Calculations on Cr4SbP7 [P1] with r2SCAN yield a volume of 13.5 Å³/atom.
Calculations on ZrCo6P4 [P-6m2] (-1.2% (10-10) biaxial strain) with PET-OMat-S (machine-learned potential) yield a volume of 11.3 Å³/atom.
With PBEsol, we obtain for Ca6SnSiO2 [P4/mmm] (+2.4% (110) biaxial strain) a volume of 21.8 Å³/atom.
With r2SCAN, we obtain for Cr3Sn [Pm-3n] a volume of 13.4 Å³/atom.
Calculations on TiV4Mo [F-43m] with PBEsol yield a volume of 14.0 Å³/atom.
Calculations on HfSc2PdCu2Zn3 [Amm2] (-0.75% biaxial strain in the (001) plane) with PBEsol yield a volume of 15.8 Å³/atom.
Calculations on Lu4CuIn3 [P4/mmm] with PBEsol yield a volume of 22.6 Å³/atom.
Measurements on CdSe (P63mc) find a volume of 28.05 Å³/atom (diffraction). Calculations on wurtzite CdSe with r2SCAN+D3(BJ) yield a volume of 28.5 Å³/atom.
With PET-OMAD-S (machine-learned potential), we obtain for LaSn2BiO6 [R-3] (uniaxially strained by +0.5% along [11-20]) a volume of 16.1 Å³/atom.
Calculations on MgHg7S5Se3 [P3m1] with r2SCAN yield a volume of 27.0 Å³/atom.
With EAM (force field), we obtain for Co4Pd3Ni2 [C2/m] a volume of 12.5 Å³/atom.
With rev-vdW-DF2, we obtain for HfZrMo2S4Se4 [C2/m] a volume of 20.8 Å³/atom.
With HSE06+D3(BJ), we obtain for Zr4SSe6Te [P3m1] a volume of 23.9 Å³/atom.
With SevenNet-l3i5+D3(BJ) (machine-learned potential), we obtain for GaB4As3PSb [P1] (-2% (100) biaxial strain) a volume of 14.8 Å³/atom.
With SevenNet-l3i5 (machine-learned potential), we obtain for Nb2WMoCo8 [P3m1] a volume of 12.5 Å³/atom.
With r2SCAN+D3(BJ), we obtain for InGa7Te2Se6 [P3m1] (+0.8% (0001) biaxial strain) a volume of 26.8 Å³/atom.